crystal & space group & system & theory & remark & result & experimental value \\
\hline
Ag₄CaP₂ & Cmmm & at p = 2.5 GPa & DFT (r2SCAN) & - & mean atomic volume 18 Å³ per atom & - \\
Zn4OS3 & Pmn21 & - & DFT-PBEsol & without LO-TO splitting & maximum zone-center phonon frequency (no LO-TO splitting) 450 1/cm & - \\
Cd₃Nb₂O₈ & C2/m & - & DFT-PBEsol & - & theoretical energy gap 2.9 eV & - \\
BaO₆Ta₂ & P-31m & - & DFT (LDA) & - & Debye temperature derived from elastic moduli 320.1 K & - \\
RbNaMg2P2 & P4mm & - & DFT-PBEsol & without LO-TO splitting & maximum zone-center phonon frequency (no LO-TO splitting) 346 1/cm & - \\
ScNbW4 & F-43m & - & PBEsol+DMFT & - & highest long-lived on-site d-electron moment in the paramagnetic (PM) phase 0.049 μB; instantaneous d-shell moment (maximum over sites) 1.747 μB; quasiparticle mass renormalisation 1.013 & - \\
TiCu2 & Cmcm & - & optPBE-vdW & - & mean atomic volume 14 Å³ per atom & - \\
Br₂I₂ORbTa & C2 & - & DFT-PBEsol & doubtful: it includes the strain energy of another functional's geometry & alloy formation enthalpy from the C2 parent compounds RbTaOBr₄ and RbTaOI₄ -0.865 meV per atom & - \\
AuNa₅O₂Te & P4/mmm & - & DFT (r2SCAN) & - & formation energy per atom -1.2 eV/atom & - \\
La₂NiZn & Amm2 & - & DFT-PBEsol & - & formation energy per atom -0.2 eV/atom & - \\
AsLa₂Te & R-3m & ε_biax = +0.5% in the (11-20) plane & DFT (r2SCAN) & - & mean atomic volume 32 Å³ per atom & - \\
N₃TiW₂ & P6₃mc & - & DFT (r2SCAN) & - & density of states within about 0.4 eV of the Fermi energy 0.511 states/eV per atom & - \\
AlRu₂Si & Fm-3m & - & DFT-PBEsol & - & lowest zone-center optical phonon frequency (negative if imaginary) 194.9 1/cm & - \\
NbMoB2 & Amm2 & - & DFT-PBEsol & - & density of states within about 0.2 eV of the Fermi energy 0.386 states/eV per atom; average band velocity magnitude at E_F 5.533 10⁵ m/s; modulus of rigidity (Hill average) 204.7 GPa; VRH Young's modulus 500.8 GPa; direction-averaged Drude plasma frequency 5.932 eV; mean ρ_0 × λ over crystal directions 8.952 10⁻¹⁶ Ω m² & - \\
AcLi₂NaP₂ & P-3m1 & - & hybrid DFT (HSE06) & - & mean atomic volume 20 Å³ per atom & - \\
AgCdCuS₂SiTe₂ & C2 & - & DFT-PBEsol & - & mean atomic volume 24 Å³ per atom & - \\
S₂Sc₃Se₂ & C2/m & ε_biax = +1% in the (001) plane & DFT (r2SCAN) & without LO-TO splitting & maximum zone-center phonon frequency (no LO-TO splitting) 306 1/cm & - \\
Mo₂NiPtTi₈ & I4/mmm & - & DFT-PBEsol & doubtful: the cell and its end members may not have kept one structure & alloy formation enthalpy from the P4/mmm parent compounds Ti₄MoNi and Ti₄MoPt -4.172 meV per atom & - \\
CuRh₂Ti₃ & P4/mmm & - & DFT-PBEsol & - & density of states within about 0.2 eV of the Fermi energy 1.108 states/eV per atom & - \\
Mg₄PdSn & I422 & - & DFT (r2SCAN) & - & ρ 4.232 g/cm^3; mean distance to the closest neighbouring atom 2.836 Å; length of lattice vector a 6.901 Å; c 5.312 Å; mean distance d_avg of the 10 nearest atoms from the Sn site 2.872 Å & - \\
CsF₆KP & P3m1 & - & DFT (r2SCAN) & doubtful: it relaxed to a cell whose proportions differ from the given one's by over 8% & density of states within about 0.2 eV of the Fermi energy 0.441 states/eV per atom & - \\
ordered SrGaAlTe₀.₅S₃.₅ & Cm & +1.2% uniaxial strain parallel to [100] & DFT (r2SCAN) & doubtful: two programs disagree under PBEsol & longest center-to-vertex distance in the S coordination polyhedron 2.304 Å & - \\
ordered In₀.₆Ga₀.₂Al₀.₂N & Cm & - & DFT-PBEsol & - & formation energy per atom -0.4 eV/atom & - \\
As₂MoTa & Imm2 & - & PET-OMAD-S (machine-learned potential) & - & mean atomic volume 16 Å³ per atom & - \\
Mg₃PtZn₂ & P4/mmm & - & HISS & - & theoretical energy gap 0.0 eV & - \\
ordered Si₀.₇₅Ge₀.₂₅ & Fm-3m & same cell size and shape as Ga₃Ge & HSE03 & doubtful: the k-mesh, or the interpolation on it, may be too coarse & density of states within about 0.2 eV of the Fermi energy 0.525 states/eV per atom; average band velocity magnitude at E_F 13.44 10⁵ m/s & - \\
chalcopyrite As₂GeZn & - & - & DFT (r2SCAN) & - & mean atomic volume 23 Å³ per atom & volume 22.40 Å³/atom (diffraction) \\
Rh₂Ru & Immm & - & DFT-PBEsol & - & mean atomic volume 13 Å³ per atom & - \\
CaRuZn₂ & P4/mmm & - & HSE12+SOC & - & lowest zone-center optical phonon frequency (negative if imaginary) 136.8 1/cm & - \\
Cl₂HgI₂Pb₂ & Cm & - & DFT (r2SCAN) & - & mean atomic volume 40 Å³ per atom & - \\
Ni₂PdSc₆Zn₃ & Cmmm & - & BEEF-vdW & - & formation energy per atom -0.5 eV/atom & - \\
CS₂Sc₄ & Cmmm & - & SevenNet-l3i5 (machine-learned potential) & without LO-TO splitting & maximum zone-center phonon frequency (no LO-TO splitting) 404 1/cm & - \\